{"compound": "Sr2PtH6", "space_group": "Cmce", "method": "r2SCAN shifted to the HSE06 gap", "n(0)": 2.73, "electronic part of the relative permittivity (ε_el)": 7.46, "RI at 589 nm": 4.70, "long-wavelength birefringence": 0.817, "optical anisotropy Δn (589 nm)": 3.275, "optical absorption edge at 1 μm⁻¹ (direct transitions only) [eV]": 2.11}
{"compound": "K2ZnSnSe4", "space_group": "I-42m, tetragonal", "method": "r2SCAN+rVV10 shifted to the HSE06 gap", "n(0)": 2.38, "electronic part of the relative permittivity (ε_el)": 5.64, "RI at 589 nm": 2.55, "long-wavelength birefringence": 0.256, "optical anisotropy Δn (589 nm)": 0.315, "Abbe's number": 8.6}
{"compound": "Tl3LaPu2Se6", "space_group": "C2/m", "method": "r2SCAN+rVV10 shifted to the HSE06 gap", "n(0)": 2.60, "electronic part of the relative permittivity (ε_el)": 6.77, "RI at 589 nm": 2.83, "long-wavelength birefringence": 0.058, "optical anisotropy Δn (589 nm)": 0.164, "optical absorption edge at 1 μm⁻¹ (direct transitions only) [eV]": 2.22}
{"compound": "TbNiNpO6", "space_group": "P-31c, trigonal", "method": "r2SCAN+U shifted to the HSE06 gap", "n(0)": 2.21, "electronic part of the relative permittivity (ε_el)": 4.87, "RI at 589 nm": 2.32, "long-wavelength birefringence": 0.117, "optical anisotropy Δn (589 nm)": 0.145, "optical absorption edge at 1 μm⁻¹ (direct transitions only) [eV]": 2.56}
{"compound": "Er2CrS4", "space_group": "Pca2_1, orthorhombic", "method": "r2SCAN shifted to the HSE06 gap", "n(0)": 2.79, "electronic part of the relative permittivity (ε_el)": 7.78, "RI at 589 nm": 2.71, "long-wavelength birefringence": 0.367, "optical anisotropy Δn (589 nm)": 1.484, "optical absorption edge at 1 μm⁻¹ (direct transitions only) [eV]": 1.49}
{"compound": "CsCaCrF6", "space_group": "Imma, orthorhombic", "method": "r2SCAN+U shifted to the HSE06 gap", "n(0)": 1.46, "electronic part of the relative permittivity (ε_el)": 2.14, "RI at 589 nm": 1.47, "long-wavelength birefringence": 0.010, "optical anisotropy Δn (589 nm)": 0.011, "Abbe's number": 80}
{"compound": "ordered Na0.5Li1.5PaSe3", "space_group": "C2/m, monoclinic", "method": "r2SCAN shifted to the HSE06 gap", "n(0)": 2.36, "electronic part of the relative permittivity (ε_el)": 5.58, "RI at 589 nm": 2.56, "long-wavelength birefringence": 0.141, "optical anisotropy Δn (589 nm)": 0.316, "optical absorption edge at 1 μm⁻¹ (direct transitions only) [eV]": 1.99}
{"compound": "TlHfPS5", "space_group": "P-1, triclinic", "method": "r2SCAN+rVV10 shifted to the HSE06 gap", "n(0)": 2.42, "electronic part of the relative permittivity (ε_el)": 5.87, "RI at 589 nm": 2.57, "long-wavelength birefringence": 0.132, "optical anisotropy Δn (589 nm)": 0.181, "Abbe's number": 12}
{"compound": "Cs2RbGaBi2", "space_group": "Ibam", "method": "r2SCAN shifted to the HSE06 gap with spin–orbit coupling", "n(0)": 3.41, "electronic part of the relative permittivity (ε_el)": 11.6, "RI at 589 nm": 2.90, "long-wavelength birefringence": 0.420, "optical anisotropy Δn (589 nm)": 0.394, "optical absorption edge at 1 μm⁻¹ (direct transitions only) [eV]": 0.38}
{"compound": "Li3CmI6", "space_group": "C2, monoclinic", "method": "r2SCAN+rVV10 shifted to the HSE06 gap", "n(0)": 2.01, "electronic part of the relative permittivity (ε_el)": 4.02, "RI at 589 nm": 2.06, "long-wavelength birefringence": 0.017, "optical anisotropy Δn (589 nm)": 0.020, "Abbe's number": 24}
{"compound": "Ba2PtUS6", "space_group": "I4/m, tetragonal", "method": "r2SCAN+rVV10 shifted to the HSE06 gap", "n(0)": 2.91, "electronic part of the relative permittivity (ε_el)": 8.46, "RI at 589 nm": 3.68, "long-wavelength birefringence": 0.161, "optical anisotropy Δn (589 nm)": 0.542, "optical absorption edge at 1 μm⁻¹ (direct transitions only) [eV]": 2.08}
{"compound": "cobaltous carbonate (CoCO3)", "space_group": "Cmcm, orthorhombic", "method": "r2SCAN+U shifted to the HSE06 gap", "n(0)": 1.79, "electronic part of the relative permittivity (ε_el)": 3.21, "RI at 589 nm": 1.82, "long-wavelength birefringence": 0.201, "optical anisotropy Δn (589 nm)": 0.214, "Abbe's number": 42, "experiment": "CoCO3 (R-3c): refractive index = 1.6 (at 589 nm, along c); CoCO3 (phase not stated): size of the birefringence = 0.00025 (single crystal, at 590 nm, 4.2 K, spontaneous magnetic birefringence in basal plane, light propagating along c)"}
{"compound": "CsTi2(PO3F)2(PO4)F2", "space_group": "P2/c", "method": "r2SCAN shifted to the HSE06 gap", "n(0)": 1.64, "electronic part of the relative permittivity (ε_el)": 2.68, "RI at 589 nm": 1.67, "long-wavelength birefringence": 0.053, "optical anisotropy Δn (589 nm)": 0.063, "Abbe's number": 28}
{"compound": "CaB2S4", "space_group": "Pbcn, orthorhombic", "method": "r2SCAN shifted to the HSE06 gap", "n(0)": 2.21, "electronic part of the relative permittivity (ε_el)": 4.91, "RI at 589 nm": 2.33, "long-wavelength birefringence": 0.470, "optical anisotropy Δn (589 nm)": 0.572, "Abbe's number": 13}
{"compound": "CsCuScF6", "space_group": "Imma, orthorhombic", "method": "r2SCAN shifted to the HSE06 gap", "n(0)": 1.46, "electronic part of the relative permittivity (ε_el)": 2.13, "RI at 589 nm": 1.47, "long-wavelength birefringence": 0.057, "optical anisotropy Δn (589 nm)": 0.061, "Abbe's number": 78}
{"compound": "LaMg2NbN4", "space_group": "Pmn21", "method": "r2SCAN shifted to the HSE06 gap", "n(0)": 2.37, "electronic part of the relative permittivity (ε_el)": 5.60, "RI at 589 nm": 2.47, "long-wavelength birefringence": 0.082, "optical anisotropy Δn (589 nm)": 0.094, "Abbe's number": 18}
{"compound": "C11H12N4O7S", "space_group": "P1, triclinic", "method": "r2SCAN+rVV10 shifted to the HSE06 gap", "n(0)": 1.87, "electronic part of the relative permittivity (ε_el)": 3.49, "RI at 589 nm": 2.03, "long-wavelength birefringence": 0.589, "optical anisotropy Δn (589 nm)": 0.836, "optical absorption edge at 1 μm⁻¹ (direct transitions only) [eV]": 2.65}
{"compound": "Cs2Tl2Se3", "space_group": "C2/m, monoclinic", "method": "r2SCAN+rVV10 shifted to the HSE06 gap", "n(0)": 3.27, "electronic part of the relative permittivity (ε_el)": 10.7, "long-wavelength birefringence": 2.203, "optical anisotropy Δn (589 nm)": 3.087, "optical absorption edge at 1 μm⁻¹ (direct transitions only) [eV]": 0.87, "calculated energy difference ΔE (absorption onset minus band gap) [eV]": 0.26}
{"compound": "BaIn2Te2S2", "space_group": "Cccm", "method": "r2SCAN+rVV10 shifted to the HSE06 gap", "n(0)": 2.48, "electronic part of the relative permittivity (ε_el)": 6.17, "RI at 589 nm": 2.71, "long-wavelength birefringence": 0.355, "optical anisotropy Δn (589 nm)": 0.475, "optical absorption edge at 1 μm⁻¹ (direct transitions only) [eV]": 2.80}
{"compound": "Na2HgGeO4", "space_group": "Pmn2_1, orthorhombic", "method": "r2SCAN shifted to the HSE06 gap", "n(0)": 1.82, "electronic part of the relative permittivity (ε_el)": 3.33, "RI at 589 nm": 1.90, "long-wavelength birefringence": 0.095, "optical anisotropy Δn (589 nm)": 0.121, "Abbe's number": 14}
{"compound": "Tl3Tb2HoSe6", "space_group": "C2/m", "method": "r2SCAN+rVV10 shifted to the HSE06 gap", "n(0)": 2.74, "electronic part of the relative permittivity (ε_el)": 7.50, "RI at 589 nm": 2.99, "long-wavelength birefringence": 0.092, "optical anisotropy Δn (589 nm)": 0.118, "optical absorption edge at 1 μm⁻¹ (direct transitions only) [eV]": 2.85}
{"compound": "TlCaIO6", "space_group": "P-31c", "method": "r2SCAN shifted to the HSE06 gap", "n(0)": 1.91, "electronic part of the relative permittivity (ε_el)": 3.66, "RI at 589 nm": 1.95, "long-wavelength birefringence": 0.096, "optical anisotropy Δn (589 nm)": 0.101, "Abbe's number": 29}
{"compound": "PbHf(AsO4)2", "space_group": "C2/m, monoclinic", "method": "r2SCAN shifted to the HSE06 gap", "n(0)": 1.85, "electronic part of the relative permittivity (ε_el)": 3.44, "RI at 589 nm": 1.89, "long-wavelength birefringence": 0.074, "optical anisotropy Δn (589 nm)": 0.077, "Abbe's number": 38}
{"compound": "Cr3Sb(PO4)4", "space_group": "Pm, monoclinic", "method": "r2SCAN+U shifted to the HSE06 gap", "n(0)": 1.91, "electronic part of the relative permittivity (ε_el)": 3.65, "RI at 589 nm": 1.97, "long-wavelength birefringence": 0.026, "optical anisotropy Δn (589 nm)": 0.021, "optical absorption edge at 1 μm⁻¹ (direct transitions only) [eV]": 2.78}
{"compound": "Rb3Ag3MgBr8", "space_group": "R-3m, rhombohedral", "method": "r2SCAN+rVV10 shifted to the HSE06 gap", "n(0)": 1.80, "electronic part of the relative permittivity (ε_el)": 3.26, "RI at 589 nm": 1.84, "long-wavelength birefringence": 0.015, "optical anisotropy Δn (589 nm)": 0.018, "Abbe's number": 31}
{"compound": "RbMoBr6", "space_group": "C2/c, monoclinic", "method": "r2SCAN+U+rVV10 shifted to the HSE06 gap", "n(0)": 2.65, "electronic part of the relative permittivity (ε_el)": 7.05, "RI at 589 nm": 1.76, "long-wavelength birefringence": 0.762, "optical anisotropy Δn (589 nm)": 0.784, "optical absorption edge at 1 μm⁻¹ (direct transitions only) [eV]": 1.10}
{"compound": "TlAgCaF6", "space_group": "P4_2nm, tetragonal", "method": "r2SCAN shifted to the HSE06 gap", "n(0)": 1.58, "electronic part of the relative permittivity (ε_el)": 2.50, "RI at 589 nm": 1.62, "long-wavelength birefringence": 0.013, "optical anisotropy Δn (589 nm)": 0.004, "Abbe's number": 15}
{"compound": "Na2Pd(SeO4)2", "space_group": "P-1, triclinic", "method": "r2SCAN shifted to the HSE06 gap", "n(0)": 1.72, "electronic part of the relative permittivity (ε_el)": 2.97, "RI at 589 nm": 1.75, "long-wavelength birefringence": 0.139, "optical anisotropy Δn (589 nm)": 0.155, "Abbe's number": 33}
{"compound": "BaYF6", "space_group": "P-1, triclinic", "method": "r2SCAN shifted to the HSE06 gap", "n(0)": 1.67, "electronic part of the relative permittivity (ε_el)": 2.80, "RI at 589 nm": 1.75, "long-wavelength birefringence": 0.469, "optical anisotropy Δn (589 nm)": 0.638, "optical absorption edge at 1 μm⁻¹ (direct transitions only) [eV]": 2.99}
{"compound": "RbNaPbO3", "space_group": "C2/c", "method": "r2SCAN shifted to the HSE06 gap", "n(0)": 1.89, "electronic part of the relative permittivity (ε_el)": 3.57, "RI at 589 nm": 1.98, "long-wavelength birefringence": 0.098, "optical anisotropy Δn (589 nm)": 0.107, "optical absorption edge at 1 μm⁻¹ (direct transitions only) [eV]": 2.75}
{"compound": "C4H4AgF4N2NbO", "space_group": "Cmce", "method": "r2SCAN+rVV10 shifted to the HSE06 gap", "n(0)": 1.75, "electronic part of the relative permittivity (ε_el)": 3.05, "RI at 589 nm": 1.79, "long-wavelength birefringence": 0.120, "optical anisotropy Δn (589 nm)": 0.129, "Abbe's number": 24}
{"compound": "KY2AgS4", "space_group": "Cmcm, orthorhombic", "method": "r2SCAN shifted to the HSE06 gap", "n(0)": 2.34, "electronic part of the relative permittivity (ε_el)": 5.46, "RI at 589 nm": 2.48, "long-wavelength birefringence": 0.081, "optical anisotropy Δn (589 nm)": 0.099, "optical absorption edge at 1 μm⁻¹ (direct transitions only) [eV]": 2.69}